First-principles data

Q: What does LDA give for Ag3Bi [Pm-3m]?
A: The incompressibility is 104 GPa.

Q: What does PET-OMat-S (machine-learned potential) give for HfZr2NbO8 [Pmm2]?
A: The incompressibility is 167 GPa.

Task: estimate the r2SCAN+D3(BJ) result for In<sub>2</sub>AsSb [P-4m2, tetragonal].
Answer: incompressibility 52 GPa

Q: What does MACE-MPA-0 (machine-learned potential) give for AgLiTaNbO<sub>6</sub> [R3, rhombohedral]?
A: The incompressibility is 102 GPa.

Q: What does GFN1-xTB (tight binding) give for BN [P-6m2, hexagonal] (started as P-6m2)?
A: The incompressibility is 125 GPa.
Measurements on BN (zincblende, F-43m) find a bulk modulus of 387 GPa (X-ray diffraction under pressure).

Q: What does LDA give for AlGa<sub>2</sub>Sb<sub>3</sub> [P3m1, trigonal]?
A: The incompressibility is 56 GPa.

Task: estimate the PET-OMat-S (machine-learned potential) result for FePtMn6 [Cmcm].
Answer: incompressibility 122 GPa

Task: estimate the SevenNet-0 (machine-learned potential) result for ScFe<sub>3</sub>Mn<sub>3</sub>Sn<sub>6</sub> [P6mm, hexagonal].
Answer: incompressibility 94 GPa